{"formula": "thortveitite (Sc2Si2O7)", "sg": "C2/m, No. 12", "case": "biaxial ε∥ = +2.4%, (001) plane", "xc": "SevenNet-l3i5 (machine-learned potential)", "average volume per atom [A^3/atom]": 12.1, "experimental value": "unstrained Sc2Si2O7 (C2/m): volume = 11.47 Å³/atom (diffraction)"}
{"formula": "PdTeSe4", "sg": "C2/m", "xc": "r²SCAN+rVV10", "remark": "without LO-TO splitting", "highest-frequency Γ mode without LO–TO splitting [cm-1]": 235}